Simulation summary

## ScCuF4 (No. 166)
SevenNet-0 (machine-learned potential) results
volume: 12.5 Å3/atom

## MoW3S8 (R3m), -2.25% biaxial strain in the (0001) plane, other dimensions held
GFN1-xTB (tight binding) results
energy difference ΔE with respect to the unstrained lattice: 13.09 meV per atom
average in-plane normal stress (+ tensile, − compressive): -5.739 GPa

## bcc niobium metal
LDA results
volume: 17.2 Å3/atom
lab value: volume 18.07 Å³/atom (diffraction)

## Li2FeMn3O8 (R3m)
PBEsol results
highest spin magnetic moment among all atomic sites: 3.524 μB

## InGaSeTe (No. 46), biaxial ε∥ = +0.75%, (001) plane
PBE results
volume: 29.5 Å3/atom

## HgZnS2 (No. 156)
PBEsol results
calculated band-gap energy: 0.22 eV

## MoSeTe (No. 187), biaxial ε∥ = +1.5%, (0001) plane
LDA results
volume: 22.7 Å3/atom

## cristobalite-like germanium diselenide (No. 122), uniaxial strain ε = -1.6% along [100]
LDA results
remark: doubtful: it includes the strain energy of another functional's geometry
energy difference ΔE with respect to the unstrained lattice: -2.134 meV per atom

## Ru2FePb (No. 225)
PBEsol results
formation energy: 0.41 eV per atom

## Li2BiAsF12 (P-1)
PBE results
volume: 14.2 Å3/atom

## CoHf2 (Fm-3m)
RPBE results
formation energy: -0.03 eV per atom

## ZnSiN2 (R3m)
r2SCAN+rVV10 results
volume: 10.4 Å3/atom

## defect chalcopyrite ZnGa2Se4 (I-4)
HSE06@PBE results
calculated band-gap energy: 2.36 eV
lab value: band gap 2.2 eV (defect chalcopyrite, 298 K, approximate)

## HfZrN2 (P-6m2), +0.8% uniaxial strain along [1-100]
PBEsol results
length of lattice vector a: 3.159 angstrom
c lattice constant: 5.405 angstrom
crystallographic density Dx: 10.64 g cm⁻³
mean nearest-neighbour (NN) spacing: 2.255 angstrom
d_min(N–first shell): 2.249 angstrom
distance from N to its farthest first-shell neighbor: 2.288 angstrom

## InGaN2 (No. 160)
PBE results
volume: 13.9 Å3/atom

## Al4HfZrC5 (No. 160), biaxial ε∥ = +1%, (0001) plane
optB88-vdW results
electronic density of states near the Fermi level (within about 0.4 eV): 0.158 states/eV per atom

## Cd3SSe2 (No. 146), biaxial ε∥ = +1%, (0001) plane
Stillinger-Weber (force field) results
volume: 27.1 Å3/atom

## Sc2AlN3 (No. 164)
LDA results
volume: 9.9 Å3/atom

## MnFe5Ni6 (No. 123), biaxial ε∥ = -2%, (001) plane
PBEsol results
volume: 10.5 Å3/atom

## HfO2 (hafnium dioxide) (No. 164)
r2SCAN+rVV10 results
volume: 13.7 Å3/atom
lab value: HfO2 (P21/c): volume 11.53 Å³/atom (diffraction)

## Bi2Sb2Se3STe2 (No. 6), [100], [010] shear strain component = +0.75%
HSE06@PBE results
calculated smallest direct gap: 0.930 eV

## MnVBi2Br2 (No. 6)
revPBE results
remark: not the ground state; doubtful: it includes the strain energy of another functional's geometry
formation energy: -0.09 eV per atom

## Zr4CrC2N3 (I4/mmm)
LDA (VWN) results
magnetic moment: 0.26 μB/atom

## MgCd4Zn3O8 (No. 6), uniaxial strain ε = -2.4% along [001]
PBEsol results
volume: 13.8 Å3/atom

## LiMg2Co3O8 (No. 160)
PBEsol results
magnetic moment: 0.14 μB/atom

## Ir2PtNiAl4 (No. 6)
SevenNet-0 (machine-learned potential) results
G_VRH: 34.56 GPa
VRH Young's modulus: 97.26 GPa
Hill-averaged Poisson ratio: 0.407
polycrystalline longitudinal sound velocity: 4.438 km/s
polycrystalline transverse sound velocity: 1.757 km/s
Debye temperature from elastic constants: 246.9 K

## Zr3GeSi2N8 (No. 6)
PBEsol results
effective mass of electrons: 0.47 m_e

## Li8S (No. 71)
rev-vdW-DF2 results
electronic density of states near the Fermi level (within about 0.2 eV): 0.341 states/eV per atom

## BiNbSe4 (No. 8)
PBE results
crystallographic density Dx: 6.041 g cm⁻³
mean nearest-neighbour (NN) spacing: 2.636 angstrom
length of lattice vector a: 13.63 angstrom
lattice parameter b: 3.674 angstrom
c lattice constant: 6.854 angstrom
angle between the a and c axes of the conventional cell: 98.32 °

## ScZnAlO4 (No. 160)
mBJ results
remark: doubtful
directionally averaged hole effective mass (harmonic mean): 1.624 m_e

## PtNi3Ge4 (Cmmm)
LAK results
remark: doubtful: it includes the strain energy of another functional's geometry
formation energy: 0.14 eV per atom

## Sr2ZrRuO6 (C2/m), +1% uniaxial strain along [100]
PBEsol results
magnetic moment: 0.20 μB/atom